Simulation summary

formula  symmetry  case  experiment  method  remark  result
D023 HfAl3  I4/mmm, #139  uniaxial strain ∥ [001]: +2%, transverse dimensions constant  -  DFT-PBEsol  -  density of states within about 0.2 eV of the Fermi energy 0.270 states/eV per atom; strain energy 4.165 meV/atom; σ (uniaxial, tension positive) 4.104 GPa
In4AlAs5  R3m  -  -  PET-OMAD-S+D3(BJ) (machine-learned potential)  -  mean atomic volume 26 Å³ per atom
Bi4Sn  I4/mmm  -  -  DFT-PBE  -  mass density 10.10 g cm⁻³; nearest-neighbor distance averaged over all atoms 3.363 Å; lattice parameter along the a axis 4.227 Å; c-axis lattice parameter 17.57 Å; ⟨d_NN⟩ (Sn site, 8-fold coordination) 3.416 Å
BaMgC2O6  R-3m, #166  relaxed from the R32 structure  volume = 12.21 Å³/atom (diffraction)  MACE-MPA-0 (machine-learned potential)  -  mean atomic volume 13 Å³ per atom
TiS  R-3m  -  TiS (P63/mmc): formation enthalpy = -65 kcal/mol, or -1.41 eV/atom (298 K)  DFT-r2SCAN  doubtful: it includes the strain energy of another functional's geometry  heat of formation -1.5 eV/atom
ordered AlAs0.75Sb0.25  R3m, #160  ε_biax = +2.4% in the (10-10) plane  -  DFT (LDA)  doubtful: the gap is so narrow that the bands may be inverted  hole effective mass (harmonic mean over directions) 0.208 m0
YMn3Ta3Ge6  P6mm, #183  -  -  DFT-r2SCAN  doubtful  heat of formation -0.3 eV/atom
Ta3Nb3C2N4  Cm  -  -  PET-MAD-S 1.6 (machine-learned potential)  -  mean atomic volume 11 Å³ per atom
WSeTe  P-6m2  -  -  rev-vdW-DF2  doubtful: the gap is so narrow that the bands may be crossed or inverted  calculated direct band gap 0.109 eV
ordered Hf0.75Zr0.25S1.5Se0.5  Pm, #6  ε_biax = +3% in the (001) plane  -  optB86b-vdW  -  hole effective mass (harmonic mean over directions) 0.621 m0
Sr2Pt5Zn5  Amm2, #38  -  -  DFT-PBEsol  -  density of states within about 0.4 eV of the Fermi energy 0.383 states/eV per atom
NiAs-type CoAs  -  -  CoAs (Cmcm): volume = 13.43 Å³/atom (diffraction)  DFT-r2SCAN  -  mean atomic volume 13 Å³ per atom
FeCoMn2  Fm-3m, #225  -  -  DFT-PBEsol  -  mean atomic volume 11 Å³ per atom
ordered In0.25Ga0.5Al0.25P  P-4m2, #115  +3% strain applied along the [001] axis  -  DFT-PBEsol  -  mean atomic volume 22 Å³ per atom
InGa2B2P5  I-4m2, #119  -  -  PET-OMAD-S (machine-learned potential)  -  mean atomic volume 17 Å³ per atom
CuGaCl4  Cmmm, #65  under an applied pressure of 8 GPa  -  DFT-PBEsol  -  maximum first-shell bond length around copper 2.331 Å; volume change -13.05 %